1. Li6TeO6 (#148), +3.6% biaxial strain in the (0001) plane: HSE06@PBE calculated E_g^dir 4.910 eV
2. NbHg6 (#225): DFT (PBEsol) heat of formation 0.1 eV/atom
3. Ga2LuAlO6 (R3): DFT (r2SCAN) electron effective mass m* 0.32 m_0
4. CrMnS2 (P4/mmm): DFT (PBE) mean atomic volume 16 Å³ per atom
5. Ga3Al2Sb5 (R3m), +3% uniaxial strain along [11-20], other dimensions held: DFT (PBE) (remark: doubtful: the gap is so narrow that the bands may be crossed or inverted) calculated E_g^dir 0.034 eV [lab value: Al0.4Ga0.6Sb (alloy, F-43m): band gap 1.16 eV (300 K, cast ingot, p-type 8.6e17 to 2.8e18 cm-3, optical)]
6. AuHg (#194): DFT (PBE) direction-averaged resistivity scaling figure of merit (ρ_0λ) 15.79 10⁻¹⁶ Ω m², ρ_0λ within the basal plane 14.43 10⁻¹⁶ Ω m², bulk resistivity × MFP, c direction 19.44 10⁻¹⁶ Ω m², ν_VRH 0.421
7. W2Mo2Se7Te (P3m1), +1% biaxial strain in the (0001) plane: GFN1-xTB (tight binding) mean atomic volume 20 Å³ per atom
8. MoReSe4, ultrathin sheet, on the lattice of MoReS4: DFT (r2SCAN) electron work function 4.3 eV
9. Zn2SSe (P3m1), +1% uniaxial strain along [11-20]: Stillinger-Weber (force field) strain-induced change in total energy 0.560 meV per atom, uniaxial stress (tension positive) 0.783 GPa
10. BiSbSeTe2 (#11), +0.8% biaxial strain in the (010) plane: HSE06+D3(BJ) calculated E_g^dir 0.620 eV
11. NbSTe (#187): DFT-LDA density of states N(E) averaged over approximately E_F ± 0.2 eV 1.155 states/eV per atom
12. matlockite-type BaFI, -2.25% uniaxial strain along [110]: DFT (PBE) mean atomic volume 31 Å³ per atom [lab value: unstrained BaFI (P4/nmm): volume 28.74 Å³/atom (diffraction)]
13. NbW3Se8 (P-6m2), +1% biaxial strain in the (0001) plane: LAK density of states N(E) averaged over approximately E_F ± 0.4 eV 0.217 states/eV per atom
14. MoSTe (R3m): PBE+D3(BJ) (remark: without LO-TO splitting) highest Γ-point phonon frequency 414 1/cm
15. Co2FeIn (P4/mmm): MACE-MPA-0 (machine-learned potential) minimum optical phonon frequency ω_min at the Γ point (imaginary modes negative) 130.8 1/cm
16. BaCaLuAsO6 (#129): PBE+D3(BJ) calculated band-gap energy 3.0 eV